Simulation summary

## Ti18Al5Sb6N9 in Cm
r2SCAN results
remark: the magnetic order is undecided
net spin moment: 0.02 μB per atom

## KPO3 in P213
BEEF-vdW results
net spin moment: 0.00 μB per atom

## CdTa$_{3}$ in P4/nmm
r2SCAN results
net spin moment: 0.00 μB per atom

## Nb$_{4}$ZnS$_{8}$ in F$\bar{4}$3m
r2SCAN results
calculated min. direct gap: 0.21 eV

## In$_{5}$P$_{8}$S$_{5}$ in C2
HSE06 results
calculated energy band gap: 1.14 eV

## Ta$_{2}$TiCo$_{3}$Te$_{6}$ in P31m
r²SCAN+rVV10 results
largest local moment: 0.84 μ_B
spontaneous magnetization: 0.00 T

## In2SiSe4 in I222, (310) surface
r²SCAN+rVV10 results
E$_{surf}$: 0.26 J m⁻²

## VAgCs$_{2}$TeS$_{3}$ in Cc, neutral Ag vacancy (Vac$_{Ag}$), Ag-rich regime
r²SCAN+rVV10 results
E$_{f}$: 1.23 eV

## KAu6Sb2 in P4/mmm
r2SCAN results
net spin moment: 0.00 μB per atom

## Ti$_{6}$Hg$_{3}$N$_{4}$ in R$\bar{3}$m
PBEsol results
enthalpy of formation: -1.31 eV atom⁻¹

## Cu3Ga9O16 in P-1
r²SCAN+U+rVV10 results
atomic volume: 10.6 Å^3/atom

## GdNaGe$_{38}$Se$_{8}$S$_{32}$ in P1
r2SCAN results
remark: the magnetic order is undecided
largest local moment: 6.97 μ_B
spontaneous magnetization: 0.04 T
energy advantage of parallel spin alignment over the best alternative arrangement: 0.0 meV per magnetic atom

## Zn$_{11}$NiY in C2/m
r2SCAN results
atomic volume: 14.7 Å^3/atom

## CdHg$_{4}$Te$_{5}$ in P2$_{1}$
PBEsol results
calculated min. direct gap: 0.16 eV
experiment: CdHg4Te5 (alloy, F-43m): band gap = 0.15 eV (295 K, standard empirical value)

## NiSc in Pm$\bar{3}$m, (211) surface, spin-unpolarized
r2SCAN results
E$_{surf}$: 1.61 J m⁻²

## Al$_{5}$Sr$_{5}$Ge in P$\bar{6}$m2
r²SCAN+rVV10 results
atomic volume: 27.7 Å^3/atom